Calculated properties

Formula; Symmetry; System; experiment; Theory; Remark; Result
SrAl4O7; C2/c; -1% uniaxial strain along [010]; SrAl4O7 (C2/c): optical gap 5.11 eV (powder, doped with 15% Dy3+, combustion synthesis, UV absorption); DD-r2SCANH; -; calculated direct band gap 7.814 eV
B2 NiMn; -; +4.5% uniaxial strain along [001], other dimensions held; -; HSE; without LO-TO splitting; highest phonon wavenumber at q = 0 (without LO–TO splitting) 236 cm^-1
SiGeN2O; P1, #1; -; -; r²SCAN; -; mean atomic volume 12.2 Å^3/atom
ScNbAs; P4/nmm, #129; -; -; AM05; -; DOS within ~0.2 eV of E_F 0.578 states/eV per atom
SnHg2Zn2Te5; R3m, #160; -; -; PBE0-1/3; -; calculated direct band gap 1.771 eV
CuAl2-type Ta2Ni; -; -; volume 15.55 Å³/atom (diffraction); optB86b-vdW; -; mean atomic volume 15.4 Å^3/atom
SrCu3Ga; I4mm, #107; -; -; r²SCAN; -; "ρ 6.375 g/cc; average nearest-neighbor distance 2.604 Å; a 4.401 Å; c 9.358 Å; d_avg (Cu site to first-shell neighbours) 2.463 Å"
CsNdO2; R-3m; at 2 GPa; -; vdW-DF2; without LO-TO splitting; highest phonon wavenumber at q = 0 (without LO–TO splitting) 436 cm^-1
Fe2RhAu; C2/m; -; -; vdW-DF-cx; -; net magnetization 1.69 Bohr magnetons per atom
LiAg2SO4F; P-42m; -; -; MS-B86bl; doubtful: the cell and its end members may not have kept one structure; ΔE_mix vs. P-43m Ag3SO4F and P-43m Li3SO4F 15.42 meV per atom
Mg2Cd3S3Se2; R3m; +3% biaxial strain in the (0001) plane; -; HSE03; -; calculated direct band gap 1.782 eV
InRuAs; P-62m; on the lattice of MgRuAs; -; N12-SX; -; DOS within ~0.2 eV of E_F 0.325 states/eV per atom